- LaMgSnH [P-6m2]: r²SCAN calculated smallest direct band-gap energy E_g,dir 0.47 eV
- UHf3C4 [I4/mmm]: r²SCAN net magnetic moment μ 0.00 μB per atom
- Na2Ca2Br3Cl3 [R3]: r²SCAN ΔE_f -2.29 eV per atom
- Ca2Cu3Ga [Cm]: r²SCAN density 5.00 g cm⁻³, E_compound − E_competing phases 47 meV/atom, cohesive energy 3.33 eV per atom, electronic density of states at the Fermi level N(E_F) 0.55 per eV per atom
- Li2AuSb [F-43m], compare: mixture: LDA volume V calculated within the local density approximation (LDA) 16.62 Å^3/atom, LDA formation energy -0.587 eV per atom [experiment: volume = 16.71 Å³/atom (diffraction)]
- LiAgSe [F-43m]: r²SCAN Fröhlich α_e 0.49, large-polaron binding energy E_p (electrons) 14.1 meV, hole Fröhlich coupling constant α 1.16, Fröhlich polaron binding energy for holes 33.5 meV, average energy of the polar LO modes 28 meV, high-frequency dielectric constant ε_∞ used in the polaron model 7.25
- ScH [P-3m1]: r²SCAN ρ(300 K) 29.3 μΩ·cm
- BaPt3Be2 [P6/mmm]: r²SCAN density 12.58 g cm⁻³, E_compound − E_competing phases 3 meV/atom, cohesive energy 5.25 eV per atom, electronic density of states at the Fermi level N(E_F) 0.31 per eV per atom
- In5P3S2Br2 [Imm2]: r2SCAN+rVV10 splitting between the top two valence bands at the VBM 0.16 eV, minimum interband spacing to the next-higher band over near-edge electron states 0.90 eV, smallest energy separation to the next band among states near the valence band maximum 0.07 eV, average in-plane electron effective mass 0.18 m_0
- NbBO4 [I41/amd]: r²SCAN low-frequency dielectric constant 16.8
- Lu2OH2I2 [R3m]: r2SCAN+D3 density 7.83 g cm⁻³, E_compound − E_competing phases 51 meV/atom
- ZrTiTlC [P-3m1]: linear response in PBEsol λ 0.15
- Mg2Si [Fm-3m]: r2SCAN+rVV10 calculated electronic band gap 0.41 eV [experiment: band gap = 0.78 eV (antifluorite)]
- GeAs2 [Pnma]: r²SCAN low-frequency dielectric constant 16.5
- β-SbO2 [C2/c]: r²SCAN m_h* along the heaviest direction 6.37 m_0, splitting between the top two valence bands at the VBM 0.48 eV, minimum interband spacing to the next-higher band over near-edge electron states 1.18 eV, smallest energy separation to the next band among states near the valence band maximum 0.37 eV, average effective mass of the heavier carrier 1.87 m_0, heavier-to-lighter carrier mean effective mass ratio 2.29
- AuGeP [Cc]: optB86b-vdW ΔE_f -0.15 eV per atom
- ScSCl [Pmmn]: r2SCAN+D4 density 2.68 g cm⁻³, E_compound − E_competing phases -2 meV/atom
- KNb2O5 [Cmmm]: r²SCAN density 5.07 g cm⁻³, E_compound − E_competing phases 27 meV/atom, cohesive energy 6.25 eV per atom, electronic density of states at the Fermi level N(E_F) 0.20 per eV per atom
- Mg3BeAl3Si2 [P-62m]: a learned potential, which relaxed it where DFT didn't MLIP equilibrium volume V_0 16.61 Å^3/atom, formation energy (MLIP relaxation, no DFT) -0.043 eV per atom, E_hull (ML potential only, no DFT relaxation) 59 meV/atom
- CsAu(OH)2 [P1]: at 0 K, r2SCAN max. clamped EO coefficient r_ij 4.15 pm/V, maximum n³r (clamped) 18.9 pm/V, clamped (n³r/ε)_max with ε along the field 3.55 pm/V
- Lu2AgCuTe4 [Cm]: r2SCAN+rVV10 density 7.67 g cm⁻³, E_compound − E_competing phases 38 meV/atom, cohesive energy 4.27 eV per atom
- PbLaSbO6 [P312]: r²SCAN density 6.98 g cm⁻³, E_compound − E_competing phases 6 meV/atom, cohesive energy 4.96 eV per atom
- Cu3S2 [P-42_1m]: r²SCAN density 5.53 g cm⁻³, E_compound − E_competing phases -14 meV/atom, cohesive energy 3.79 eV per atom, electronic density of states at the Fermi level N(E_F) 0.66 per eV per atom
- Fe2Ga2S5 [P-3m1]: r2SCAN+rVV10 density 4.02 g cm⁻³, E_compound − E_competing phases 42 meV/atom, cohesive energy 4.13 eV per atom
- MoCo2P3 [P-6m2]: r²SCAN net magnetic moment μ 0.00 μB per atom
- Mg2RuH2 [I4/mmm]: r²SCAN net magnetic moment μ 0.00 μB per atom
- BN [P6_3/mmc]: HSE calculated smallest direct band-gap energy E_g,dir 6.12 eV, density 1.90 g cm⁻³ [experiment: density = 2.27 g/cm³ (hexagonal, ceramic, sintered); BN (hexagonal (layered), P63/mmc): smallest direct gap = 6.42 eV (film, 300 K, photocurrent excitation spectroscopy)]
- SrAc2Te7 [Cmmm]: r2SCAN+rVV10 transparency bandwidth above the lowest plasmon energy 0.00 eV, width of the energy window where the principal components of Re ε differ in sign 1.98 eV, chroma C* 43, lightness index L* 71, a* (redness/greenness) 16, color coordinate b* 40
- oldhamite (CaS): r²SCAN calculated electronic band gap 2.81 eV [experiment: band gap = 4.41 eV]
- TiSe3 [P2_1/m]: r2SCAN+rVV10 ΔE_f -0.97 eV per atom
- RbKTa2O6 [Cm]: PBE0 ΔE_f -2.71 eV per atom
- LiGeBr3 [Pna21]: r2SCAN+rVV10 V/N 25.6 Å^3/atom